{"formula": "Ta4Re3Pt", "sg": "Im-3m", "xc": "DFT (PBE)", "mean atomic volume [Å³ per atom]": 16.6}
{"formula": "YRh3In2", "sg": "P-3m1", "xc": "r2SCAN meta-GGA", "mean atomic volume [Å³ per atom]": 17.4}
{"formula": "Cs2TiSiO5", "sg": "C2", "xc": "r2SCAN meta-GGA", "mean atomic volume [Å³ per atom]": 20.2}
{"formula": "Cs2SrGe4", "sg": "I-4", "xc": "r2SCAN meta-GGA", "mean atomic volume [Å³ per atom]": 38.2}
{"formula": "(S2IF2)(BF4)", "sg": "P1", "xc": "r2SCAN+D3", "mean atomic volume [Å³ per atom]": 19.0}
{"formula": "Hf2N2Te", "sg": "C2/c", "xc": "r2SCAN meta-GGA", "mean atomic volume [Å³ per atom]": 18.8}
{"formula": "mercury(II) molybdate (HgMoO4)", "sg": "I-4", "xc": "r2SCAN meta-GGA", "mean atomic volume [Å³ per atom]": 19.1, "experiment": "HgMoO4 (C2/c): volume = 13.58 Å³/atom (diffraction)"}
{"formula": "indium antimonide (InSb)", "sg": "R-3m", "xc": "r2SCAN+rVV10", "mean atomic volume [Å³ per atom]": 35.0, "experiment": "InSb (F-43m): volume = 33.85 Å³/atom (diffraction)"}
{"formula": "TiV2Ni7", "sg": "C2/m", "xc": "r2SCAN meta-GGA", "mean atomic volume [Å³ per atom]": 11.3}
{"formula": "CaF2-type PtGa2", "xc": "DFT (PBEsol)", "mean atomic volume [Å³ per atom]": 17.3, "experiment": "volume = 17.21 Å³/atom (diffraction)"}
{"formula": "Na2CoO3", "sg": "Cmc21", "xc": "r2SCAN+U+rVV10", "mean atomic volume [Å³ per atom]": 13.8}
{"formula": "Li3Cu4", "sg": "P-3", "case": "non-spin-polarized", "xc": "r2SCAN meta-GGA", "mean atomic volume [Å³ per atom]": 14.2}
{"formula": "Mn3Co6Sn2As", "sg": "Immm", "xc": "r2SCAN meta-GGA", "mean atomic volume [Å³ per atom]": 12.7}
{"formula": "V8O9", "sg": "P-1", "xc": "r2SCAN+U", "mean atomic volume [Å³ per atom]": 10.2}
{"formula": "RbNbO3", "sg": "Pm-3m", "xc": "r2SCAN meta-GGA", "mean atomic volume [Å³ per atom]": 13.2, "experiment": "RbNbO3 (P-1): volume = 17.27 Å³/atom (diffraction)"}
{"formula": "spinel Y2CdS4", "sg": "Fd-3m", "xc": "r2SCAN meta-GGA", "mean atomic volume [Å³ per atom]": 25.4}
{"formula": "PbGe2O6", "sg": "P-31m", "xc": "DFT (PBEsol)", "mean atomic volume [Å³ per atom]": 10.9}
{"formula": "ThTc2Ru2B4", "sg": "P42", "xc": "r2SCAN meta-GGA", "mean atomic volume [Å³ per atom]": 12.8}
{"formula": "BaGeO3", "sg": "P212121", "xc": "r2SCAN meta-GGA", "mean atomic volume [Å³ per atom]": 17.1}
{"formula": "gamma-InSe", "sg": "R3m", "xc": "r2SCAN+rVV10", "mean atomic volume [Å³ per atom]": 29.4}
{"formula": "Ba2TeCl3", "sg": "P1", "xc": "r2SCAN+rVV10", "mean atomic volume [Å³ per atom]": 31.8}
{"formula": "Cs2NiO2", "sg": "I4/mmm", "xc": "r2SCAN meta-GGA", "mean atomic volume [Å³ per atom]": 26.3}
{"formula": "Cu2MgS2", "sg": "P-3m1", "xc": "r2SCAN meta-GGA", "mean atomic volume [Å³ per atom]": 15.4}
{"formula": "RbNa2AuSi4", "sg": "I4/mcm", "xc": "r2SCAN+rVV10", "mean atomic volume [Å³ per atom]": 27.9}
{"formula": "PuVO4", "sg": "I41/a", "xc": "r2SCAN+U", "mean atomic volume [Å³ per atom]": 12.6}
{"formula": "Na8Li25F33", "sg": "P-3m1", "xc": "r2SCAN+rVV10", "mean atomic volume [Å³ per atom]": 8.8}
{"formula": "U6Be2Al", "sg": "P6/mmm", "xc": "r2SCAN meta-GGA", "mean atomic volume [Å³ per atom]": 16.6}
{"formula": "half-Heusler NbRuSb", "xc": "optB86b-vdW", "mean atomic volume [Å³ per atom]": 19.5}
{"formula": "Rb2MnCl5", "sg": "P4/mmm", "xc": "r2SCANh", "mean atomic volume [Å³ per atom]": 30.5}
{"formula": "LiLu2NbO6", "sg": "Pmn21", "xc": "r2SCAN meta-GGA", "mean atomic volume [Å³ per atom]": 12.8}
{"formula": "Sr3Rh4Pd2Zn6", "sg": "I4/mmm", "xc": "r2SCAN+rVV10", "mean atomic volume [Å³ per atom]": 18.9}
{"formula": "MoP2O7", "sg": "P21", "xc": "r2SCAN meta-GGA", "mean atomic volume [Å³ per atom]": 13.9, "experiment": "MoP2O7 (Pa-3): volume = 12.53 Å³/atom (diffraction)"}